Simulation summary

When Zr2TiAl2Si4 in Cmcm is calculated with DFT (PBE), the average volume per atom is 16.6 A^3/atom.

We ran DFT (PBE) on LaUO₄ in C2/c and found that its average volume per atom is 14.7 A^3/atom.

When FePtBe₂ in I4/mmm is calculated with r2SCAN meta-GGA, the average volume per atom is 10.7 A^3/atom.

When FrSbPo₂ in R-3m is calculated with r2SCAN+rVV10, the average volume per atom is 42.5 A^3/atom.

When La2Au3Ga5 in P4mm is calculated with r2SCAN meta-GGA, the average volume per atom is 20.7 A^3/atom.

When Mg₂SiS₄ in I-42m is calculated with r2SCAN meta-GGA, the average volume per atom is 23.5 A^3/atom.

We ran r2SCAN meta-GGA on Sr₃ScAlP₄ in C2 and found that its average volume per atom is 26.4 A^3/atom.

When Cr3B in Pm-3n is calculated with r2SCAN meta-GGA, the average volume per atom is 9.7 A^3/atom.

When CeCo₃B₂ in P6/mmm is calculated with r2SCAN meta-GGA, the average volume per atom is 11.0 A^3/atom. In the lab, it shows a volume of 11.23 Å³/atom (diffraction).

We ran r2SCAN+D4 on AsCl3 in P212121 and found that its average volume per atom is 28.3 A^3/atom.

We ran r2SCAN meta-GGA on ArSi₃O₆ in I4₁/amd and found that its average volume per atom is 15.4 A^3/atom.

We ran r2SCAN meta-GGA on KY5Ag4O10 in R-3m and found that its average volume per atom is 16.4 A^3/atom.

When Na₃NiO₂N in Cmc2₁ is calculated with r2SCAN meta-GGA, the average volume per atom is 12.9 A^3/atom.

When MgCd₄TeSe₄ in I-4 is calculated with r2SCAN meta-GGA, the average volume per atom is 29.4 A^3/atom.

When IrSeBr in P6₃mc is calculated with r2SCAN meta-GGA, the average volume per atom is 24.2 A^3/atom.

When LaAuSn in P6₃/mmc is calculated with r2SCAN meta-GGA, the average volume per atom is 26.9 A^3/atom.

When ThAsTe in P4/nmm (spin polarisation off) is calculated with r2SCAN+rVV10, the average volume per atom is 27.3 A^3/atom.

We ran r2SCAN meta-GGA on LaIr₃Be₂ in P6/mmm (spin polarisation off) and found that its average volume per atom is 15.1 A^3/atom.

When Bi₂Sb₂Te₃ in R-3m is calculated with r2SCAN+D4, the average volume per atom is 33.9 A^3/atom.

We ran DFT (PBE) on DyRhTe in F-43m and found that its average volume per atom is 23.1 A^3/atom.

We ran r2SCAN meta-GGA on La2UO6 in C2/m and found that its average volume per atom is 14.2 A^3/atom.

When LiAl₃P₂S₂ in P-4m2 is calculated with r2SCAN meta-GGA, the average volume per atom is 20.1 A^3/atom.

We ran r2SCAN meta-GGA on C14 GdRu₂ and found that its average volume per atom is 17.9 A^3/atom.

We ran HSE06 hybrid DFT on NaCa2P in R-3m and found that its average volume per atom is 36.4 A^3/atom.